Computed values

We ran r2SCAN on TaMo$_2$ (Cmme) and found that its ΔE$_f$ is -0.05 eV atom⁻¹.
When WSSe (R3m) is calculated with BEEF-vdW, the average volume per atom is 20.9 Å³/atom.
When Ag3Al2GaSe6 (P31m) is calculated with HSE06, the volumetric mass density is 5.891 g/cm3, the mean nearest-neighbor separation is 2.549 Å, the a-axis length is 6.478 Å, the c is 7.145 Å, the Al–neighbour distance averaged over the 6 closest atoms is 2.567 Å and the Ga–neighbour distance averaged over the 6 closest atoms is 2.606 Å.
When BaIn2TeSe3 (C2) (-1% biaxial strain in the (100) plane) is calculated with rev-vdW-DF2, the strain energy per atom is 0.998 meV atom⁻¹ and the ⟨σ$_∥$⟩ (tension positive) is -0.481 GPa.
When SiO2 (C2221) is calculated with PET-OMAD-S (machine-learned potential) (remark: without LO-TO splitting), the highest-frequency Γ mode without LO–TO splitting is 1231 cm-1. Experimentally, SiO2 (rutile (stishovite), P42/mnm) has a highest zone-centre phonon of 967 cm⁻¹ (Raman scattering).
When MnZn$_5$ (Cmmm) is calculated with PET-OMat-S (machine-learned potential), the bulk modulus B$_0$ is 82 GPa.
When NaVOCl$_4$ (C2) is calculated with PBEsol+DMFT, the maximum dynamically screened moment of a d shell in the paramagnetic state is 0.000 μ_B and the largest instantaneous d-electron local moment is 1.544 μ_B.
When MgZnO$_2$ (P3m1) is calculated with HSE06, the calculated E$_g$ is 3.52 eV. In experiments on MgZnO2 (alloy, P63mc), the band gap is 4.5 eV (film).
When Au2SbAsS4 (P1) is calculated with r2SCAN, the transverse sound velocity v$_t$ of the polycrystalline aggregate is 1.329 km s⁻¹ and the Debye temperature (elastic) is 148.5 K.
We ran HSE06 on Cd$_2$Sn$_2$PAs$_3$ (C2) and found that its average volume per atom is 27.5 Å³/atom.
We ran MACE-MPA-0 (machine-learned potential) on Ca$_2$HfSe$_4$ (I4/mmm) and found that its min. optical phonon freq. at Γ (imag. as negative) is -73.84 cm-1.
We ran r2SCAN+D3(BJ) on alpha-SnO (P4/nmm) (-1% strain applied along the [110] axis) and found that its average volume per atom is 17.1 Å³/atom. Measurements on unstrained SnO (P4/nmm) find a volume of 17.46 Å³/atom (diffraction).